HSE06 gives the cesium manganese iron bromide CsMnFe2Br8 (Cm) a calculated energy band gap of 1.52 eV.

HSE06 gives C13H12Cl3N3Zn (P-1) a calculated energy band gap of 2.46 eV.

HSE06 predicts that the thallium indium neptunium oxide TlIn2NpO8 (Cmmm) has a calculated energy band gap of 2.62 eV.

HSE06 predicts that Y3SbO3 (C2/m) has a calculated energy band gap of 0.95 eV.

HSE06 gives C12H17NO4 (P-1) a calculated energy band gap of 3.31 eV.

r2SCAN gives the calcium rhodium boride Ca8Rh4B (Fd-3m) a calculated energy band gap of 0.00 eV.

GW (G0W0 from r2SCAN) gives tungsten sulfoselenide (P-3m1) a calculated energy band gap of 1.38 eV. In experiments on WSeS (P3m1), the optical gap is 1.89 eV (film, 1 layer, 4 K, reflectance contrast and photoluminescence).

r2SCAN gives Tl3FeO6 (Cmc21) a calculated energy band gap of 0.00 eV.

r2SCAN predicts that Sr2InRhO6 (P21/c) has a calculated energy band gap of 0.17 eV.

HSE06 gives the rubidium actinium plutonium sulfide Rb3Ac2PuS6 (C2/m) a calculated energy band gap of 3.01 eV.

r2SCAN+rVV10 gives the cesium rubidium tin chloride CsRbSnCl6 (P312) a calculated energy band gap of 3.50 eV.

r2SCAN predicts that Fe2TeSe3 (Pm) has a calculated energy band gap of 0.00 eV.

HSE06 gives the barium strontium titanium oxide Ba3SrTi4O12 (I4mm) a calculated energy band gap of 3.32 eV.

HSE06 predicts that CdInIO6 (P-31c) has a calculated energy band gap of 2.86 eV.

HSE06 gives C8H12CoN2O4S (Pmc21) a calculated energy band gap of 4.70 eV.

HSE06 predicts that the calcium nickel neptunium oxide CaNiNpO6 (C2/c) has a calculated energy band gap of 2.40 eV.

HSE06 gives Rb2ThI5Br (I4mm) a calculated energy band gap of 3.78 eV.

HSE06 predicts that Cs2ZnBr4 (P21/m) has a calculated energy band gap of 5.02 eV.

r2SCAN predicts that the Nb-Fe-Sn compound Nb2Fe3Sn (P63/mmc) has a calculated energy band gap of 0.00 eV.

HSE06 gives the potassium indium plutonium bromide KIn2PuBr6 (R3) a calculated energy band gap of 2.87 eV.

HSE06 predicts that the strontium gallium oxide Sr3Ga2O6 (I4/mmm) has a calculated energy band gap of 2.85 eV.

HSE06 predicts that BaZnOTe (P63mc) has a calculated energy band gap of 3.05 eV.

r2SCAN+rVV10 predicts that the calcium bismuth antimonide CaBi2Sb (P4/mmm) has a calculated energy band gap of 0.00 eV.

r2SCAN predicts that the Li-Sm-Bi compound Li3SmBi2 (P-3m1) (remark: 4f levels left out) has a calculated energy band gap of 0.00 eV.